Simulation summary

Ag₅Au in Pmmm, no. 47 was studied in DFT (r2SCAN), where its atomic volume equals 17.3 A^3/atom.
Within PET-MAD-S 1.6 (machine-learned potential), PdV₄ in I4/mmm, no. 139 is found to have an atomic volume of 13.6 A^3/atom.
AsCu₃S₄ in P4̄3m, no. 215 (under biaxial strain of +1.6% in the (001) plane) was studied in PBEsol+D3, where its atomic volume equals 17.7 A^3/atom. Measurements on unstrained AsCu3S4 (Pmn21) find a volume of 18.46 Å³/atom (diffraction).
ordered Ga₀.₅Al₀.₅P in P4̄m2, no. 115 (under biaxial strain of -1.6% in the (110) plane) was studied in DFT (PBEsol), where its atomic volume equals 19.9 A^3/atom.
CrRuTaZr in P4mm, no. 99 was studied in DFT (r2SCAN), where its atomic volume equals 16.2 A^3/atom.
Within rVV10, I4BrCl in P1 is found to have an atomic volume of 39.5 A^3/atom.
Within DFT (r2SCAN), SnGe in Cm is found to have an atomic volume of 28.7 A^3/atom.
Within r2SCAN+D4, SrCd2TeO6 in R-3 is found to have an atomic volume of 13.8 A^3/atom.
CdMgPbTe₄Zn in P2/m, no. 10 was studied in B3PW91, where its atomic volume equals 29.2 A^3/atom.
ordered In₀.₈Ga₀.₂As₀.₂Sb₀.₈ in Imm2, no. 44 (under biaxial strain of +2.4% in the (001) plane) was studied in PET-OMat-S (machine-learned potential), where its atomic volume equals 34.5 A^3/atom.
Zr2Rh6B in Fm-3m was studied in DFT (r2SCAN), where its atomic volume equals 14.3 A^3/atom.
GaO₄Sb in P2/c, no. 13 was studied in PBEsol+U, where its atomic volume equals 10.7 A^3/atom.